Computed values

MgGeN2 [P3m1] | DFT-PBE | elastic tensor component C44 55.62 GPa | Poisson's ratio (Hill) 0.267 | polycrystalline longitudinal sound velocity 7.250 km/s | transverse elastic wave velocity in the polycrystal 4.088 km/s | Debye temperature from elastic constants 586.2 K
Ti2CoNiSi2 [Amm2], +3% (010) biaxial strain | DFT-PBEsol | longest center-to-vertex distance in the Co coordination polyhedron 2.989 Å | perpendicular strain ε⊥ along the (010) normal -2.313 %
rock-salt ZrN [Fm-3m] | DFT-PBE | volume per atom 12.2 Å3/atom [experiment: volume = 11.99 Å³/atom (diffraction)]
niobium diantimonide [C2/m], biaxially strained by -3.6% in the (010) plane, cell otherwise fixed | SCAN | density of electronic states g(E) within roughly 0.2 eV on either side of the Fermi level 0.157 states/eV per atom
Pb3Zr3In2N2 [P-4m2] | DFT-PBEsol | formation energy from the elements -0.31 eV atom⁻¹
Hf3Zr2Se6Te4 [P3m1] | vdW-DF (remark: doubtful: it includes the strain energy of another functional's geometry) | formation energy from the elements -1.13 eV atom⁻¹
corundum-type gallium sesquioxide | PBE0@PBE | computed Eg^dir 5.348 eV [experiment: smallest direct gap = 5.3 eV (α (corundum))]
wurtzite zinc monoselenide [P63mc] | HSE06@PBE | computed VBM–CBM gap 2.43 eV [experiment: band gap = 2.8 eV (wurtzite, 300 K, direct)]
lithium metaniobate [P4mm] | SevenNet-l3i5+D3(BJ) (machine-learned potential) | volume per atom 12.9 Å3/atom [experiment: LiNbO3 (R3c): volume = 10.62 Å³/atom (diffraction)]
Si2GeSn [P3m1], -4.5% (0001) biaxial strain | DFT (LDA) | volume per atom 21.6 Å3/atom
Ge5Sn3 [Amm2], pressure: 5 GPa | GFN1-xTB (tight binding) | volume per atom 25.5 Å3/atom
NaYbTe2 [R-3m] | HSEsol (remark: 4f levels left out) | computed Eg^dir 3.092 eV
TiNb7N8 [P2/m] | DFT-PBE (remark: doubtful: it includes the strain energy of another functional's geometry) | formation energy from the elements -1.09 eV atom⁻¹
lanthanum hexaboride [Pm-3m] | DFT (LDA) | volume per atom 9.9 Å3/atom [experiment: volume = 10.26 Å³/atom (diffraction)]
CaTiO3 [Amm2] | DFT-PBEsol (remark: without LO-TO splitting) | highest Γ-point phonon frequency 636 1/cm
BeBrCl [Ima2], uniaxial strain ε = +1% along [001] | PBE+D3(BJ) | energy difference ΔE with respect to the unstrained lattice 0.041 meV per atom | σ_uniaxial (tensile > 0) 0.098 GPa